DFT results

In the lab, AgF (Fm-3m) shows a = 4.92 Å (rocksalt, 298 K).
Task: estimate the LAK result for rock-salt AgF.
Answer: lattice parameter along the a axis 4.995 angstrom

Q: What does r²SCANh give for chalcopyrite FeAgSe₂ in I4̄2d?
A: The formation energy per atom is -0.39 eV atom⁻¹.

Task: estimate the CAM-B3LYP result for pyrite-type RuSe₂ (with r2SCAN cell and atomic positions).
Answer: calculated lowest direct bandgap 4.06 eV

When AlSmO3 (Pnma) is measured, the shear modulus is 123 GPa (perovskite, isotropic aggregate).
Q: What does optB88-vdW give for orthorhombic AlSmO₃?
A: The shear modulus (isotropic average) is 116 GPa, the orientation-averaged Young's modulus is 289 GPa, the Poisson's ratio of a randomly oriented polycrystal is 0.245, the elastic stiffness constant C11 is 292 GPa, the elastic stiffness constant C12 is 105 GPa and the elastic stiffness constant C13 is 110 GPa.

Task: estimate the BLYP result for kagome FeGe.
Answer: formation energy per atom 0.01 eV atom⁻¹

Experiment gives AlAgTe2 (I-42d) a band gap of 2.27 eV (chalcopyrite, 300 K).
Task: estimate the rev-vdW-DF2 result for tetragonal AlAgTe₂ in I4̄2d.
Answer: calculated bandgap 1.02 eV

As measured, InCuO2 (R-3m) has a volume of 13.60 Å³/atom (diffraction).
Q: What does SCAN give for 3R-InCuO₂?
A: The volume per atom is 13.6 A^3/atom.

Q: What does HSE06+D3 give for 1T-VSe2 in P-3m1?
A: The shear modulus (isotropic average) is 34.6 GPa, the orientation-averaged Young's modulus is 84.9 GPa and the Poisson's ratio of a randomly oriented polycrystal is 0.227.